graftonite Fe3(PO4)2 (P21/c): calculated and measured properties

Volume: calculated: r²SCAN+U 11.65 Å³/atom | expt.: 11.57 Å³/atom (diffraction)